| Compound | Space group | Case | experiment | Method | Result |
|---|---|---|---|---|---|
| Tl$_3$SbS$_3$ | R3m | - | a = 9.519, c = 7.364 Å (diffraction) | PBE | lattice parameter along the a axis 9.808 Å; c-axis length 7.651 Å; theoretical density 6.496 g/cc; mean nearest-neighbour distance 2.720 Å; average distance d$_{avg}$ from Sb to the 3 nearest atoms 2.469 Å |
| Sn$_3$HfSe$_8$ | P2/m | - | - | PBE+D3(BJ) | lattice parameter along the a axis 6.038 Å; unit cell dimension b 3.802 Å; c-axis length 13.28 Å |
| Al$_2$Zr$_4$CS | P-3m1 | - | - | PBEsol | lattice parameter along the a axis 3.337 Å; c-axis length 14.89 Å |
| MoSTe | P3m1 | Bi incorporated on the S sublattice (site 2 of 4), 25% Bi substitution | - | rev-vdW-DF2 | lattice parameter along the a axis 3.360 Å; c-axis length 27.33 Å; average bond length at the dopant site (3 nearest neighbors) 2.959 Å; atomic volume change ΔΩ/Ω$_0$ 4.436 % |
| BiLi$_7$O$_6$ | R3 | Cl incorporated on the O sublattice (5-fold site), 1-in-12 replacement | - | PBEsol | lattice parameter along the a axis 5.728 Å; c-axis length 15.74 Å; average bond length at the dopant site (5 nearest neighbors) 2.408 Å; atomic volume change ΔΩ/Ω$_0$ 7.935 % |
| rock-salt ZrC | Fm-3m | Bi substituting for Zr, 1 in 16 | - | r²SCAN | lattice parameter along the a axis 4.741 Å; average bond length at the dopant site (6 nearest neighbors) 2.470 Å; atomic volume change ΔΩ/Ω$_0$ 1.784 % |
| PtSSe | P-3m1 | V substituting for Pt, 1 in 8 | - | PBE+D3(BJ) | lattice parameter along the a axis 3.650 Å; c-axis length 9.681 Å; average bond length at the dopant site (6 nearest neighbors) 2.461 Å; atomic volume change ΔΩ/Ω$_0$ 0.460 % |
| GaInPSb | P3m1 | As incorporated on the P sublattice, biaxially strained by +2% in the ordered crystal's own (0001) plane, 1 out of 9 | - | PBE | lattice parameter along the a axis 4.359 Å; c-axis length 7.122 Å; average bond length at the dopant site (4 nearest neighbors) 2.670 Å; atomic volume change ΔΩ/Ω$_0$ 0.244 % |
| TiHfGeSi$_3$ | C2 | - | - | PBEsol | lattice parameter along the a axis 4.933 Å; unit cell dimension b 8.436 Å; c-axis length 5.029 Å |
| CsBa2AsBr2 | Amm2 | - | - | PBE | lattice parameter along the a axis 13.11 Å; unit cell dimension b 4.720 Å; c-axis length 8.171 Å; theoretical density 4.218 g/cc; mean nearest-neighbour distance 3.441 Å; average distance d$_{avg}$ from Cs to the 6 nearest atoms 3.624 Å |
| La2SSe2 | P-6m2 | - | - | PBE | lattice parameter along the a axis 4.635 Å; c-axis length 9.438 Å; theoretical density 4.425 g/cc; mean nearest-neighbour distance 2.923 Å; smallest interatomic separation 2.676 Å |
| V$_3$WO$_8$ | Pmm2 | N incorporated on the O sublattice (site 5 of 6), 12.5% N substitution | - | r²SCAN | lattice parameter along the a axis 3.902 Å; unit cell dimension b 6.123 Å; c-axis length 8.295 Å; average bond length at the dopant site (3 nearest neighbors) 1.909 Å; atomic volume change ΔΩ/Ω$_0$ -1.336 % |